First-principles data

| Crystal | Symmetry | System | Functional | Remark | Result | experiment |
|---|---|---|---|---|---|---|
| Hf2NiSi2 | P4/mbm | (100) surface, 12.3 Å film | HSE06 hybrid DFT | - | density of states within about 0.2 eV of the Fermi energy 0.285 states/eV per atom | - |
| triclinic La2W2O9 | P-1 | Lu_{W} (6-fold site), 1 out of 4 | HSE06 hybrid DFT | - | computed width of the largest electronic gap close to E_F 2.202 eV; computed energy gap between occupied and unoccupied states 2.053 eV; net magnetic moment of the simulation cell (spin only) 3 μ_B; maximum local spin moment 0.851 μ_B | - |
| cubic TaNb3Co8Al4 | Pm-3m | - | DFT (PBEsol) | - | average volume per atom 13 Å3/atom | - |
| trigonal Mg2Ge | P31m | neutral V_{Ge} (site 2 of 2), germanium-rich, 27 atoms/cell | rev-vdW-DF2 | doubtful: it includes the strain energy of another functional's geometry | formation enthalpy 1.6 eV | - |
| TaTe2 | - | vanadium atom occupying a Ta lattice site in a sheet, 1 out of 12 | r²SCAN+D3(BJ)-ATM | doubtful: the cells may be in different spin or electronic states, so their differences needn't come from the stated change | energy of substitution -0.6 eV | - |
| orthorhombic PbZrO3 | - | P_{O} (site 5 of 5), 1 out of 24 | HSE06 hybrid DFT | doubtful | energy of substitution 5.7 eV | - |
| rhombohedral Mn2ZnC(11-20) slab | R-3m | 8.4 Å thin film | HSE06 hybrid DFT | doubtful | workfunction 4.1 eV | - |
| tetragonal RuGa | P4/mmm | neutral Ru_{Ga}, (001)-oriented, in-plane biaxial strain of -1.5%, supercell size 32 atoms | SOGGA11 | - | density of states within about 0.4 eV of the Fermi energy 0.874 states/eV per atom | - |
| orthorhombic MoCS | Cmc21 | P_{S}, 1 out of 12 | DFT (PBEsol) | - | lattice parameter a 3.016 Å; lattice constant b 10.10 Å; c-axis lattice parameter 4.538 Å; d_avg (doped site to nearest atom) 1.740 Å; volumetric strain based on volume per atom -0.013 % | - |
| monoclinic ScAgSn2Se4 | P2/m | Co_{Ag}, 1 out of 4 | DFT (PBEsol) | - | computed energy gap between occupied and unoccupied states 0.028 eV | - |
| cubic NaAg3ZrSe4 | P-43m | Pb_{Na}, 1 out of 4 | r2SCAN meta-GGA | - | lattice parameter a 6.332 Å; average of the 4 shortest interatomic distances from the doping site 2.978 Å; volumetric strain based on volume per atom 1.062 % | - |
| orthorhombic Ta3WIr4 | Pmmm | Au_{Ir} (next to 4 Ir, 6 Ta and 2 W), 1 out of 16 | DFT (PBEsol) | - | density of states within about 0.4 eV of the Fermi energy 0.625 states/eV per atom | - |
| monoclinic CsSiP2O7F | P21 | In_{Si}, 1 out of 4 | r2SCAN meta-GGA | - | lattice parameter a 4.674 Å; lattice constant b 8.157 Å; c-axis lattice parameter 9.819 Å; average of the 6 shortest interatomic distances from the doping site 2.115 Å; volumetric strain based on volume per atom 4.875 % | - |
| tetragonal Y2Ge2O7 | P43212 | - | SevenNet-0+D3(BJ) (machine-learned potential) | - | G_Hill 52.42 GPa; Hill Young's modulus E_H 139.4 GPa; c11 239.0 GPa; c12 85.97 GPa; c13 81.75 GPa; c33 249.7 GPa | - |
| YTlSeTe | P-6m2 | (11-20) surface, 10.5 Å film | HSEsol | - | computed minimum direct energy gap 1.998 eV | - |
| tetragonal MgMnSi(100) slab | P4/nmm | 5.7 Å thin film | DFT (PBEsol) | - | workfunction 4.2 eV | - |
| orthorhombic Nb3V5(010) slab | Cmmm | 11.1 Å thin film | r2SCAN meta-GGA | - | workfunction 4.8 eV | - |
| tetragonal Ti2CuSn | P4/mmm | neutral Ti_{Sn}, cell size N_atoms = 32 | r2SCAN meta-GGA | - | average displacement of first-nearest-neighbor atoms away from the defect site -0.049 Å; maximum displacement of a host atom from its unrelaxed position 0.052 Å | - |
| tetragonal VSiTe | P4/nmm | - | rVV10 | - | lowest zone-center optical phonon frequency (negative if imaginary) 70.82 cm-1 | - |
| ScIn2S4 | Imma | Ga substituting for In (4-fold site), 1 in 8 | BEEF-vdW | doubtful: it includes the strain energy of another functional's geometry | energy of substitution -0.2 eV | - |
| orthorhombic BaAg2Sn2 | Fmmm | - | MS-PBEl | - | average volume per atom 27 Å3/atom | BaAg2Sn2 (I4/mmm): volume 26.26 Å³/atom (diffraction) |
| Sc2Se3 | - | Pb substituting for Sc in a sheet, 1 in 14 | r2SCAN meta-GGA | doubtful | ionization potential 6.5 eV | - |
| monoclinic Ta2Nb3C4 | C2/m | neutral Nb_{i}, 27-atom supercell, elemental reference states | GAM | doubtful: it includes the strain energy of another functional's geometry | formation enthalpy 6.8 eV | - |
| Sr3LaPt8 | Cm | neutral La-on-Sr antisite (next to 1 La, 12 Pt and 3 Sr), 36-atom cell | r2SCAN meta-GGA | - | average displacement of first-nearest-neighbor atoms away from the defect site -0.007 Å; maximum displacement of a host atom from its unrelaxed position 0.053 Å | - |
| YAlGeO5 | Pbam | - | r²SCAN-L | doubtful: it includes the strain energy of another functional's geometry | enthalpy of formation -2.9 eV per atom | - |
| rhombohedral Cu3P2O8 | R3 | - | HSE06 hybrid DFT | not the ground state | computed energy gap between occupied and unoccupied states 3.355 eV; maximum local spin moment 0.780 μ_B | Cu3P2O8 (P-1): ordered moment 0.68 μB (for Cu) |
| cubic Pd2Ni6N(111) slab | Fm-3m | 16.9 Å thin film | SevenNet-l3i5 (machine-learned potential) | - | surface energy σ 1.6 J/m^2 | - |
| monoclinic CrFe5Ni6(100) slab | C2/m | 12.1 Å thin film | BEEF-vdW | doubtful | density of states within about 0.2 eV of the Fermi energy 0.903 states/eV per atom; near-E_F spin polarization -37.42 %; maximum local spin moment 2.724 μ_B | - |
| ZrTiMn4 | P-3m1 | (10-10) surface, 8.3 Å film | DFT (PBEsol) | - | workfunction 3.7 eV | - |
| rhombohedral Mo2Ru4CuAl(11-20) slab | R-3m | 4.3 Å thin film | HSE06 hybrid DFT | - | workfunction 4.9 eV | - |
| HfTiNi2Si2 | R3m | - | r2SCAN meta-GGA | - | effective mass of electrons 0.80 m0 | - |
| tetragonal AgBSe2(110) slab | I-42d | 4.0 Å thin film | r²SCAN+D3(BJ)-ATM | - | electron affinity 3.6 eV | - |